monoclinic Rb2WS4 (rubidium tetrathiotungstate) in C2/m, (100) facet, against: water
functional: HSE06, as a correction to r²SCAN+rVV10
ionization energy (HSE06): 5.24 eV
electron affinity (EA) from the HSE06 hybrid functional: 2.52 eV

orthorhombic SbOCl (antimony oxychloride) in Pnma
functional: r²SCAN+rVV10
E_ST(h⁺): 0.34 eV
separation between the STH level and the top of the valence band: 1.30 eV

AlRh2S4 in C2/m
functional: r²SCAN+rVV10
formation enthalpy: -0.72 eV atom⁻¹

chalcopyrite CuBTe2
functional: HSE06
theoretical electronic band gap: 1.79 eV

LiBaMgSiN3 in C2/m
functional: an estimate of Ce³⁺'s light (PBEsol ΔSCF and a learned potential's force constants, scaled to measurement)
estimated Ce³⁺ 5d→4f emission energy: 2.67 eV

triclinic Sc17RuTaMo2O36 in P1
functional: r2SCAN
K_0: 175 GPa

cubic Na3Pd12Ag in Im-3m
functional: r2SCAN
formation enthalpy: -0.01 eV atom⁻¹

tetragonal BiB2Se4 in P4/nnc
functional: the study of doping limits (r²SCAN+rVV10, against HSE06's band edges)
p-type Fermi-level pinning energy above the valence-band maximum: 0.20 eV
E_CBM − E_pin for n-type doping: 1.33 eV
larger of the n-type and p-type doping limits: 1.33 eV